DFT results

## CaH2S2 (P-3m1)
r2SCAN+rVV10 results
atomic volume: 19 A^3/atom

## zirconium orthogermanate (Cmmm), +0.8% (010) biaxial strain
DFT (LDA) results
atomic volume: 11 A^3/atom
experiment: unstrained ZrGeO4 (I41/a): volume 10.41 Å³/atom (diffraction)